Computed values

| compound | space group | functional | result | measured |
|---|---|---|---|---|
| Mg3CaO4 | Pmmm | r2SCAN0 | calculated smallest valence-to-conduction band gap at the same k-point 7.000 eV | - |
| Zn4SSe2Te | I-42m | WC | average volume per atom 23 Å³ per atom | - |
| Nb3Rh | Fm-3m | r2SCAN | average volume per atom 17 Å³ per atom | Nb3Rh (Pm-3n): volume = 16.73 Å³/atom (diffraction) |
| strontium silver oxide SrAgO2 | P4/mmm | r2SCAN | heat of formation -1.7 eV per atom | - |